Computed values

| crystal | symmetry | system | functional | result | observed |
|---|---|---|---|---|---|
| W2MoVS8 | Pmm2, #25 | ε_biax = -0.75% in the (010) plane | PBE+D3(BJ) | maximum first-shell bond length around tungsten 2.398 angstrom; relative change in the (010) interplanar spacing 0.243 % | - |
| LaB3O6 | C2/c | +1.2% biaxial strain in the (001) plane | PBEsol | a 10.00 angstrom; lattice parameter b 8.244 angstrom; lattice constant c 6.449 angstrom; volumetric mass density 4.210 g/cm3; mean nearest-neighbour distance 1.485 angstrom; min. O–1NN distance 1.340 angstrom | LaB3O6 (C2/c): b = 8.165 Å (single crystal, single-crystal X-ray diffraction, on the paper's own axes); unstrained LaB3O6 (monoclinic, C2/c): density 4.18 g/cm³ (single crystal) |
| orthorhombic palladium monosilicide | - | ε_biax = +2.4% in the (010) plane | PBE | density of electronic states g(E) within roughly 0.2 eV on either side of the Fermi level 0.290 states/eV per atom | - |
| BaPbHf2O6 | Pmm2, #25 | uniaxial strain ∥ [001]: +0.8% | SCAN | ΔE vs. the undeformed cell 0.569 meV per atom; uniaxial stress (+ tensile, − compressive) 1.611 GPa | - |